Simulation summary

Si2SeCTe5 [P3m1] was studied in rev-vdW-DF2, where its mass density equals 5.896 g/cm^3, its nearest-neighbor distance averaged over all atoms equals 2.726 Å, its a-axis lattice constant equals 3.943 Å and its cell parameter along the c axis equals 16.43 Å.
Within PBE+D3(BJ), monoclinic NbPtS$_4$ [P2/m] is found to have a mass density of 6.107 g/cm^3, a nearest-neighbor distance averaged over all atoms of 2.425 Å, an a-axis lattice constant of 5.427 Å, a b-axis length of 3.498 Å, a cell parameter along the c axis of 5.962 Å and a conventional unit cell angle β of 90.84 °.
CsCl-type AlRu was studied in DFT (PBE), where its mass density equals 7.853 g/cm^3, its nearest-neighbor distance averaged over all atoms equals 2.601 Å, its a-axis lattice constant equals 3.003 Å and its average nearest-neighbor distance at the 8-coordinate Al site equals 2.601 Å. Experiment gives AlRu (Pm-3m) a density of 7.87 g/cm³ (CsCl type (B2), theoretical density) and a = 2.992 Å (diffraction).
orthorhombic ZrPdSi$_2$ [Pmn2$_1$] was studied in DFT (PBEsol), where its mass density equals 6.842 g/cm^3, its nearest-neighbor distance averaged over all atoms equals 2.561 Å, its a-axis lattice constant equals 4.000 Å, its b-axis length equals 5.842 Å, its cell parameter along the c axis equals 5.272 Å and its average nearest-neighbor distance at the 7-coordinate Pd site equals 2.563 Å.
orthorhombic Ag$_3$Hg$_3$Sn$_2$ [Pmm2] was studied in DFT (PBEsol), where its mass density equals 11.43 g/cm^3, its nearest-neighbor distance averaged over all atoms equals 2.944 Å, its a-axis lattice constant equals 4.641 Å, its b-axis length equals 6.373 Å, its cell parameter along the c axis equals 5.713 Å and its average distance from the Hg site to the atoms in its nearest-neighbour shell equals 3.067 Å.
Within rev-vdW-DF2, orthorhombic B$_8$N$_7$As [Fmm2] is found to have a mass density of 2.696 g/cm^3, a nearest-neighbor distance averaged over all atoms of 1.497 Å, an a-axis lattice constant of 5.267 Å, a b-axis length of 13.30 Å, a cell parameter along the c axis of 9.122 Å and an average nearest-neighbor distance at the 3-coordinate As site of 1.744 Å.
hexagonal diamond tin [P6$_3$/mmc] was studied in DFT (PBE), where its mass density equals 5.410 g/cm^3, its nearest-neighbor distance averaged over all atoms equals 2.868 Å, its a-axis lattice constant equals 4.680 Å, its cell parameter along the c axis equals 7.685 Å and its average nearest-neighbor distance at the 4-coordinate Sn site equals 2.871 Å. In the lab, Sn (β (white, body-centred tetragonal), I41/amd) shows a density of 7.29 g/cm³.
orthorhombic La$_2$PdO$_4$ [Cmce] was studied in DFT (PBE), where its mass density equals 6.954 g/cm^3, its nearest-neighbor distance averaged over all atoms equals 2.243 Å, its a-axis lattice constant equals 5.441 Å, its b-axis length equals 16.34 Å, its cell parameter along the c axis equals 4.816 Å and its average nearest-neighbor distance at the 4-coordinate Pd site equals 2.037 Å. In experiments on La2PdO4 (I4/mmm), the density is 7.177 g/cm³ (powder, X-ray).
Within rev-vdW-DF2, trigonal Ge$_2$SbGaSe$_5$ [P3m1] is found to have a mass density of 5.745 g/cm^3, a nearest-neighbor distance averaged over all atoms of 2.733 Å, an a-axis lattice constant of 3.934 Å, a cell parameter along the c axis of 15.78 Å and an average distance from the Se site to the atoms in its nearest-neighbour shell of 2.798 Å.
cubic RuCo [Pm$\bar{3}$m] was studied in DFT (PBEsol), where its mass density equals 11.05 g/cm^3, its nearest-neighbor distance averaged over all atoms equals 2.500 Å, its a-axis lattice constant equals 2.886 Å and its closest interatomic contact involving ruthenium equals 2.500 Å.
rhombohedral Al$_3$BSb$_4$ [R3m] was studied in DFT-LDA, where its mass density equals 4.620 g/cm^3, its nearest-neighbor distance averaged over all atoms equals 2.505 Å, its a-axis lattice constant equals 4.167 Å, its cell parameter along the c axis equals 41.49 Å and its average distance from the Sb site to the atoms in its nearest-neighbour shell equals 2.561 Å.
Within DFT (PBEsol), tetragonal Sr$_6$N$_2$PSb [P4/mmm] is found to have a mass density of 4.478 g/cm^3, a nearest-neighbor distance averaged over all atoms of 2.739 Å, an a-axis lattice constant of 5.079 Å, a cell parameter along the c axis of 10.15 Å and an average nearest-neighbor distance at the 2-coordinate Sr site of 2.539 Å.
orthorhombic Sr$_2$ZrSnO$_6$ [Amm2] was studied in DFT (PBEsol), where its mass density equals 5.795 g/cm^3, its nearest-neighbor distance averaged over all atoms equals 2.188 Å, its a-axis lattice constant equals 8.155 Å, its b-axis length equals 5.813 Å, its cell parameter along the c axis equals 5.817 Å and its average nearest-neighbor distance at the 4-coordinate Sn site equals 2.033 Å.
Within r2SCAN meta-GGA, tetragonal Na2PdI6 [I4/mmm] is found to have a mass density of 4.544 g/cm^3, a nearest-neighbor distance averaged over all atoms of 2.968 Å, an a-axis lattice constant of 8.710 Å, a cell parameter along the c axis of 8.803 Å and an average nearest-neighbor distance at the 8-coordinate Na site of 3.809 Å.
Within r2SCAN+D3(BJ), tetragonal Na$_2$CdF$_2$Cl$_2$ [P4/mmm] is found to have a mass density of 2.704 g/cm^3, a nearest-neighbor distance averaged over all atoms of 2.472 Å, an a-axis lattice constant of 4.306 Å, a cell parameter along the c axis of 8.853 Å and an average nearest-neighbor distance at the 8-coordinate Na site of 2.989 Å.
Within DFT (PBEsol), orthorhombic Li$_2$TaNbO$_6$ [Pmm2] is found to have a mass density of 5.163 g/cm^3, a nearest-neighbor distance averaged over all atoms of 1.934 Å, an a-axis lattice constant of 3.913 Å, a b-axis length of 7.826 Å, a cell parameter along the c axis of 4.030 Å and an average nearest-neighbor distance at the 12-coordinate Li site of 2.686 Å.
trigonal Sn$_2$SSe$_3$ [P3m1] was studied in rev-vdW-DF2, where its mass density equals 5.501 g/cm^3, its nearest-neighbor distance averaged over all atoms equals 2.699 Å, its a-axis lattice constant equals 3.819 Å, its cell parameter along the c axis equals 12.10 Å and its average nearest-neighbor distance at the 6-coordinate Sn site equals 2.706 Å.
Within DFT (PBE), rhombohedral Au$_3$VSe$_3$S [R3m] is found to have a mass density of 6.920 g/cm^3, a nearest-neighbor distance averaged over all atoms of 2.404 Å, an a-axis lattice constant of 8.418 Å, a cell parameter along the c axis of 10.68 Å and an average nearest-neighbor distance at the 4-coordinate V site of 2.398 Å.
Within DFT (PBEsol), trigonal CoCuNi [P3m1] is found to have a mass density of 9.390 g/cm^3, a nearest-neighbor distance averaged over all atoms of 2.434 Å, an a-axis lattice constant of 2.462 Å, a cell parameter along the c axis of 6.102 Å and an average nearest-neighbor distance at the 12-coordinate Cu site of 2.488 Å.
orthorhombic Ta$_2$C (tantalum hemicarbide) [Pbcn] was studied in DFT (PBEsol), where its mass density equals 15.21 g/cm^3, its nearest-neighbor distance averaged over all atoms equals 2.163 Å, its a-axis lattice constant equals 4.903 Å, its b-axis length equals 6.204 Å, its cell parameter along the c axis equals 5.368 Å and its average nearest-neighbor distance at the 3-coordinate Ta site equals 2.176 Å. Measurements on Ta2C (P-3m1) find a density of 15.1 g/cm³ (298 K).
monoclinic TiPtS$_4$ [P2/m] was studied in PBE+D3(BJ), where its mass density equals 5.636 g/cm^3, its nearest-neighbor distance averaged over all atoms equals 2.408 Å, its a-axis lattice constant equals 5.444 Å, its b-axis length equals 3.481 Å, its cell parameter along the c axis equals 5.773 Å and its conventional unit cell angle β equals 91.79 °.
Within rev-vdW-DF2, orthorhombic PbGeO$_2$ [Cmc2$_1$] is found to have a mass density of 7.825 g/cm^3, a nearest-neighbor distance averaged over all atoms of 1.996 Å, an a-axis lattice constant of 4.872 Å, a b-axis length of 5.041 Å, a cell parameter along the c axis of 10.78 Å and an average nearest-neighbor distance at the 4-coordinate Pb site of 2.461 Å.
cubic perovskite SrNbO$_3$ (under uniaxial strain of -1.5% in the [110] direction) was studied in DFT (PBE), where its mass density equals 5.690 g/cm^3, its nearest-neighbor distance averaged over all atoms equals 2.187 Å, its minimum first-shell distance around O equals 2.024 Å, its largest O–ligand distance in the first coordination shell equals 2.036 Å and its mean strain normal to the load axis equals 0.503 %.
monoclinic CaTiPd$_4$P$_4$ [C2/m] was studied in r2SCAN meta-GGA, where its mass density equals 6.646 g/cm^3, its nearest-neighbor distance averaged over all atoms equals 2.346 Å, its a-axis lattice constant equals 11.43 Å, its b-axis length equals 3.877 Å, its cell parameter along the c axis equals 7.664 Å and its conventional unit cell angle β equals 110.2 °.